Computed values

Sr4Ti4O11 in Amm2 / r2SCAN meta-GGA (remark: the magnetic order is undecided) / magnetic moment 0.10 μB per atom
K2Nb5O9 in P4/mmm / r2SCAN meta-GGA / modulus of rigidity 109 GPa / Young's modulus (Y) 276 GPa
NiNb7V7AsO32 in P1 / r²SCAN+U / modulus of rigidity 107 GPa / Young's modulus (Y) 276 GPa
NiRu2Al3 in P-3m1 / r2SCAN meta-GGA / V/N 12.7 A^3/atom
alpha-Na2MoO4, ion: H, by: interstitial, directions: 3 / r²SCAN+U (on a learned potential's structures, which DFT didn't relax again where its forces were small, with any size correction from that potential's own relaxations) / hydrogen interstitial migration energy for three-dimensional diffusion 0.2 eV
ScAlO3 perovskite in Pnma / HSEsol / calculated min. direct gap 6.81 eV / density 4.39 g/cm3 / energy above the lowest-energy combination of other phases 13 meV/atom; vs measured: density = 4.28 g/cm³ (perovskite)
pyrite-type CdS2 / HSEsol / calculated min. direct gap 2.43 eV / density 4.75 g/cm3 / energy above the lowest-energy combination of other phases 49 meV/atom
Li3GaO3 in R-3 / r²SCAN+rVV10 / modulus of rigidity 71 GPa / Young's modulus (Y) 179 GPa
PbS2 in I4/mcm / HSE06 with spin-orbit coupling / difference between the direct and fundamental band gaps (HSE06+SOC) 0.87 eV / HSE06 band gap reduction due to spin-orbit coupling 0.28 eV
ScReRu2Si4 in P-1 / r2SCAN meta-GGA / V/N 14.5 A^3/atom
Hg3W8Se16 in P-3m1 / r²SCAN+rVV10 / modulus of rigidity 25 GPa / Young's modulus (Y) 63 GPa
SiO2 in I-43m / r2SCAN meta-GGA / V/N 18.7 A^3/atom; vs measured: SiO2 (P3221): volume = 12.56 Å³/atom (diffraction)